Computed values

[revTPSS] YSi2 (P6/mmm): volume = 18.7 Å³ per atom; vs measured: volume 17.53 Å³/atom (diffraction)
[r²SCAN] C15 RbBi2: lattice constant a = 9.603 Å; vs measured: a = 9.609 Å (C15)
[revPBE+D3] Ba2 Nb1 O6 Tb1 (I4/m): static dielectric constant = 46.7; vs measured: Ba(Tb0.5Nb0.5)O3 (alloy, complex perovskite): static permittivity 39 (at microwave frequency)
[GGA-PBE] Cu1 Nb2 Se12 Tl3 (P21/c) (remark: it relaxed far from the starting structure): lattice constant a = 9.937 Å, lattice constant b = 13.954 Å, lattice constant c = 17.382 Å, cell angle β = 119.08 degrees
[r²SCAN] gillespite I (BaFeSi4O10): cohesive energy = 6.22 eV per atom
[vdW-DF2] corundum-type titanium(III) oxide (R-3c): isotropic shear modulus = 83.5 GPa, isotropic Young's modulus = 220 GPa, isotropic Poisson's ratio = 0.315, elastic constant C11 = 314 GPa, elastic constant C12 = 140 GPa, elastic constant C13 = 149 GPa; vs measured: shear modulus 94.5 GPa, Poisson's ratio 0.303 (α-Al2O3 type, 300 K, Hill average of single-crystal constants, ultrasonic pulse)
[BEEF-vdW] manganese metagermanate (Pbca): formation energy = -1.62 eV per atom
[PET-OMat (a learned potential that was trained on PBE), at its own relaxed structure and not DFT's] A15 Cr3Ga (Pm-3n): formation energy = 0.02 eV per atom; vs measured: formation enthalpy -47.2 kJ/mol, or -0.1223 eV/atom (powder, 298 K, direct synthesis calorimetry)
[GGA-PBE] erbium disilicide (P6/mmm): volume = 18.7 Å³ per atom
[optB86b-vdW] D03 trimanganese silicide: volume = 10.9 Å³ per atom; vs measured: volume 11.71 Å³/atom (diffraction)
[r2SCAN+rVV10] C1 Re2 (P63/mmc): formation energy = -0.10 eV per atom
[r²SCAN] Ag1 Hf1 (P4/nmm): lattice constant a = 3.423 Å, lattice constant c = 6.592 Å
[B3LYP] columbite magnesium niobate (remark: of the electrons alone, at long wavelengths): refractive index = 2.07, birefringence = 0.174
[r2SCAN+D3] α-PbAlO(BO3): calculated least direct gap = 3.43 eV
[HSE06, corrected for spin-orbit coupling] 1T-platinum disulfide (remark: it relaxed far from the starting structure): formation energy = -0.45 eV per atom; vs measured: formation enthalpy -26.64 kcal/mol (298 K)
[rev-vdW-DF2] rock-salt tin telluride: bulk modulus = 42 GPa; vs measured: bulk modulus 42 GPa (NaCl type, mean cation polyhedral modulus, equals crystal's by symmetry)